When SrCaMgPSb (space group No. 36) is calculated with PBEsol, the bulk modulus is 42 GPa.

When HfThCl₈ (space group No. 119) (ε_biax = +1.5% in the (110) plane) is calculated with r²SCAN+D3(BJ)-ATM, the calculated smallest direct gap is 3.838 eV.

We ran r²SCAN+SOC on BaNi2P2 (space group I4/mmm) and found that its density of states within about 0.2 eV of the Fermi level is 0.677 states/eV per atom.

When RbZnP (space group P63/mmc) is calculated with r2SCAN, the lowest optical phonon at the zone centre (negative if imaginary) is 56.22 cm⁻¹.

We ran MS2 on Al2BAs3 (space group P3m1) and found that its calculated smallest direct gap is 0.949 eV.

We ran HSE06 on In₂Al₂NSb₃ (space group No. 156) and found that its calculated band gap is 0.0 eV.

When half-Heusler LuNiSb (at 8 gigapascals) is calculated with PET-OMAD-S (machine-learned potential), the volume is 19 Å³/atom. Measurements on LuNiSb (F-43m) at ambient pressure find a volume of 20.04 Å³/atom (diffraction).

When ZrPdNiAl (space group F-43m) is calculated with mBEEF, the formation energy is -0.8 eV/atom.

We ran rVV10 on Sb2Te (space group P4/nmm) (remark: without LO-TO splitting) and found that its highest zone-center phonon is 127 cm-1. Experimentally, Sb2Te (P-3m1) has a highest zone-centre phonon of 162 cm⁻¹ (film, Raman at room temperature).

When In₅N₂P₂As (space group No. 160) (ε_biax = +2.4% in the (0001) plane) is calculated with PET-MAD-S 1.6 (machine-learned potential), the volume is 23 Å³/atom.

We ran PET-MAD-S 1.6 (machine-learned potential) on RuPtRhAl3 (space group Amm2) and found that its formation energy is -0.8 eV/atom.

We ran AM05 on PbGe2Si5 (space group I-42m) and found that its shear modulus (Hill average) is 48.73 GPa, its Young's modulus (Hill average) is 119.5 GPa, its elastic constant C11 is 120.5 GPa, its elastic constant C12 is 47.48 GPa, its elastic constant C13 is 49.04 GPa and its elastic constant C33 is 120.8 GPa.